Computed values

Compound	Symmetry	Case	Functional	Remark	Result	experiment
TaWCrN3	No. 156	-	MACE-MPA-0 (machine-learned potential)	-	shear modulus (Hill average) 120.9 GPa; Young's modulus (Hill average) 317.9 GPa; elastic constant C11 477.7 GPa; elastic constant C12 200.5 GPa; elastic constant C13 178.1 GPa; elastic constant C33 511.2 GPa	-
Ta2Mo2S5Se3	No. 6	-	DFT-HSE06	-	calculated band gap 0.00 eV	-
BST50	No. 225	sheared by +3.38% between the [001] and [110] axes	optB88-vdW	-	hole mass (harmonic mean over directions) 1.174 m_e; energy relative to the unstrained cell 5.544 meV/atom; shear stress 4.157 GPa	-
B2 NiMn	No. 221	16 GPa	DFT-PBEsol	-	volume 11.0 Å³ per atom	NiMn (Pm-3m) at ambient pressure: volume = 13.23 Å³/atom (diffraction)
Hg4SeTe3	No. 160	-4.5% biaxial strain parallel to (0001)	Stillinger-Weber (force field)	-	volume 30.7 Å³ per atom	-
MnI2	-	sheet, -1% uniaxial strain along a shortest lattice vector	DFT-PBEsol	-	transverse strain in the plane 0.288 %	-
SnSiO4	No. 65	2 GPa	DFT-PBE	-	volume 10.1 Å³ per atom	-
Ca2Cr2O5	No. 55	-2% biaxial strain parallel to (001)	DFT-r2SCAN	not the ground state	largest spin moment on one atom 2.276 μB; mean in-plane stress, positive in tension -4.602 GPa	-
TlAlPAs	No. 160	-	DFT-PBEsol	-	elastic constant C44 27.33 GPa; Poisson's ratio (Hill average) 0.284; longitudinal speed of sound in a polycrystal 4.321 km/s; transverse speed of sound in a polycrystal 2.372 km/s; elastic Debye temperature 269.7 K	-
Rb2SnO2	P212121	-	DFT-r2SCAN	-	lowest optical phonon at the zone centre (negative if imaginary) 31.42 cm⁻¹	-
SbGaSe2Te	No. 12	+1% biaxial strain parallel to (100)	PBE+D3(BJ)	-	volume 25.7 Å³ per atom	-
SiGe	Pmm2	+3% biaxial strain in the (001) plane	Tersoff (force field)	without LO-TO splitting	highest zone-center phonon 481 cm⁻¹	Si0.5Ge0.5 (diamond-type random alloy, Fd-3m): highest zone-centre phonon = 490 cm⁻¹ (film, 300 K, Raman scattering)
BaCuF4	No. 36	+3% biaxial strain parallel to (001)	PBE+D3(BJ)	-	magnetic moment 0.17 μB per atom	-
palladium	No. 225	-2% biaxial strain parallel to (001)	revPBE+SOC	-	calculated band gap 0.00 eV	unstrained Pd (Fm-3m): band gap = 0 eV (a metal, no gap)
CsVI3	No. 194	alternating spin-up and spin-down (10-10) planes	DFT-r2SCAN	-	density 4.619 g/cm³; mean distance to the nearest neighbour 3.115 Å	-
hexagonal GST	-	3 GPa	rev-vdW-DF2	-	lattice constant a 4.201 Å; lattice constant c 16.64 Å; density 6.701 g/cm³; mean distance to the nearest neighbour 2.957 Å; shortest distance from Te to its first shell of neighbours 2.930 Å; longest distance from Te to its first shell of neighbours 3.141 Å	Ge2Sb2Te5 (trigonal, P-3m1) at ambient pressure: a = 4.226, c = 17.281 Å (single crystal), density = 6.35 g/cm³ (single crystal, X-ray density)